First-principles data

SnTi₃O₈ (No. 21)
functional: PBEsol
mean lattice thermal conductivity at 300 K: 6.279 W/(m K)
mean lattice thermal conductivity at 300 K with a single isotope of each element: 6.303 W/(m K)

Y2In (P63/mmc), -1.2% uniaxial strain along [1-100]
functional: HSE06
calculated band gap: 0.0 eV

IrVGe (No. 216)
functional: optB86b-vdW
remark: without LO-TO splitting
top optical phonon: 230 cm⁻¹

Rh₃Ca₂As (No. 166), (0001) in-plane biaxial strain of +1%
functional: HSE12s
calculated band gap: 0.0 eV

wurtzite aluminum antimonide, -2.25% (0001) biaxial strain, out-of-plane dimension fixed
functional: mBJ
calculated band gap: 1.5 eV
expt.: unstrained AlSb (sphalerite, F-43m): band gap = 1.58 eV (300 K, indirect)

Heusler InNi₂Zr (No. 225)
functional: PBEsol
density of states within about 0.2 eV of the Fermi level: 0.802 states/eV per atom
mean Fermi velocity: 3.385 10⁵ m/s

Ti5Al2 (C2/m), at 6 GPa
functional: HSE06
density of states within about 0.2 eV of the Fermi level: 0.567 states/eV per atom

orthorhombic lanthanum lutetium oxide, -2% [100] uniaxial strain
functional: r2SCAN
static permittivity: 33
expt.: unstrained LaLuO3 (perovskite, Pnma): static permittivity = 22 (single crystal)

AgRh₂Y₃ (No. 123)
functional: PBEsol
volume: 21 Å³ per atom

LiSePS (Pm)
functional: RPA@r2SCAN
remark: doubtful: it includes the strain energy of another functional's geometry
energy of formation: -0.7 eV per atom

Hf2ZrCu (P4/mmm)
functional: LDA
density of states within about 0.2 eV of the Fermi level: 0.801 states/eV per atom
mean Fermi velocity: 2.787 10⁵ m/s

MgBeGe2P4 (I-4)
functional: MACE-MPA-0 (machine-learned potential)
energy of formation: -0.3 eV per atom

BaPdGa (P-6m2)
functional: SevenNet-l3i5 (machine-learned potential)
volume: 28 Å³ per atom

MnAu2Ga (Fm-3m)
functional: PBEsol
density of states within about 0.2 eV of the Fermi level: 0.404 states/eV per atom
mean Fermi velocity: 7.846 10⁵ m/s
spin polarisation near the Fermi level: -20.88 %
elastic constant C11: 128.5 GPa
elastic constant C12: 134.3 GPa
elastic constant C44: 45.26 GPa

InAl2P2Sb (I-4m2), at 8 GPa
functional: r2SCAN
change in volume: -8.963 %

WLi₃O₃F₃ (No. 146)
functional: Hartree-Fock
shear modulus (Hill average): 28.30 GPa
Young's modulus (Hill average): 73.97 GPa
elastic constant C11: 124.4 GPa
elastic constant C12: 46.91 GPa
elastic constant C13: 24.61 GPa

AlVO4 (P2/c)
functional: PBEsol
remark: doubtful
hole mass (harmonic mean over directions): 0.991 m_e

Sn₂TiMg₅ (No. 21)
functional: MACE-MPA-0 (machine-learned potential)
lowest optical phonon at the zone centre (negative if imaginary): 60.70 cm⁻¹

Ag₃Pt₅ (No. 166)
functional: HSE06
calculated band gap: 0.0 eV

MoIrGeSi (Cmmm)
functional: SevenNet-l3i5 (machine-learned potential)
lowest optical phonon at the zone centre (negative if imaginary): 58.87 cm⁻¹

TiC (P-6m2)
functional: RPA@r2SCAN
energy of formation: -0.2 eV per atom
expt.: TiC (B1, Fm-3m): formation enthalpy = -179.6 kJ/mol, or -0.9307 eV/atom (298 K)

Cd₄SSeTe₂ (No. 156)
functional: HSE06
calculated band gap: 1.0 eV

plattnerite (lead dioxide)
functional: r2SCAN+SOC
calculated band gap: 0.0 eV
expt.: optical gap = 1.7 eV (β)

antiperovskite tetracobalt nitride, ε = +2% along [111], all other strain components zero
functional: PBEsol
density of states within about 0.2 eV of the Fermi level: 1.335 states/eV per atom
spin polarisation near the Fermi level: -79.76 %
largest spin moment on one atom: 1.937 μB
energy relative to the unstrained cell: 4.443 meV/atom
uniaxial stress, positive in tension: 6.955 GPa
expt.: Co4N (Pm-3m): ordered moment = 1.43 μB (film, for Co, 300 K, XMCD)